First-principles data

[TPSS] ZnTa2O6 (space group P42/mnm): optical transition energy (median) = 6.489 eV
[MACE-MPA-0 (machine-learned potential)] Ta₃FePt (space group Cmme): incompressibility = 210 GPa
[MACE-MPA-0 (machine-learned potential)] KLaSn₂O₆ (space group P4/mmm): formation enthalpy = -2.27 eV/atom
[PBEsol] Zr₆O₂N (space group P3̄1m): incompressibility = 171 GPa
[PBEsol] Zr4MnPdP2 (space group Pm): density of electronic states g(E) within roughly 0.2 eV on either side of the Fermi level = 0.790 states/eV per atom, spin polarization near the Fermi level = -5.46 %, highest spin magnetic moment among all atomic sites = 1.694 μ_B
[HSE06] Mo₄Co₂NiPt (space group Pmm2) (remark: doubtful: it includes the strain energy of another functional's geometry): formation enthalpy = 0.20 eV/atom
[PBEsol] Zr₃TaC₂ (space group C2/m): v_t (polycrystal) = 2.842 km s⁻¹, Debye characteristic temperature from elastic data = 376.7 K
[r2SCAN] WAg₃ (space group Pm3̄m): average volume per atom = 17.0 Å^3/atom
[PBEsol] ordered Cd₀.₂Mg₀.₈S₀.₆Te₀.₄ (space group Imm2): incompressibility = 48 GPa
[TASK] YCr₂AlO₆ (space group R3): highest spin magnetic moment among all atomic sites = 3.068 μ_B
[PBEsol] CdF2 (space group Pnma): average volume per atom = 12.1 Å^3/atom [measured: CdF2 (Fm-3m): volume 13.03 Å³/atom (diffraction)]
[vdW-DF3-opt1] Ru₅CoAl₆ (space group Cmmm): average volume per atom = 13.0 Å^3/atom
[r2SCAN] HfSi₃S₈ (space group C2/m) (remark: doubtful: the result may have an error that comes from the set-up or the analysis): average distance from the S site to its first coordination shell = 2.341 Å
[r²SCAN+D3(BJ)] BiAs7S12 (space group Pm), +0.8% biaxial strain in the (010) plane: computed smallest direct gap = 1.193 eV
[PBEsol] Nb₃V₃RhGa (space group R3): density of electronic states g(E) within roughly 0.2 eV on either side of the Fermi level = 1.214 states/eV per atom
[PBEsol] SrPd2GaAl (space group I-4m2): lowest zone-centre optic mode frequency (negative when imaginary) = 98.68 cm^-1
[LDA] CsCrSO₆ (space group P312), 120° spin spiral: highest spin magnetic moment among all atomic sites = 0.835 μ_B, relative energy (ferromagnetic start = 0) = -7.735 meV per Cr atom
[PBE0] CaAu₂GeS₂Se₂ (space group C2): computed electronic band gap = 2.56 eV
[LDA] 1T-Li₂NiO₂, uud state: highest spin magnetic moment among all atomic sites = 1.453 μ_B, magnetic energy difference E − E(FM start) = 44.71 meV per Ni atom
[HSE06+D3] C₃H₁₂AlN (space group R3m), under 3 GPa (remark: doubtful): hole conductivity effective mass (directional harmonic mean) = 2.723 m_e
[PBEsol] Au₄AgSn (space group C2/m): computed electronic band gap = 0.00 eV
[mBJ] CuGaTi₂O₆ (space group R3), biaxially strained by -3.6% in the (101̄0) plane (remark: doubtful): CBM effective mass = 3.81 m_e
[r2SCAN] ZnAl₂O₄ spinel (space group Fd3̄m), uniaxial strain ε = -1% along [110]: E_strained − E_unstrained = 0.931 meV/atom, axial stress under uniaxial loading (tensile positive) = -2.976 GPa
[HSE06+D3(BJ)] C₃I₃N₃ (space group R3̄c): computed electronic band gap = 3.65 eV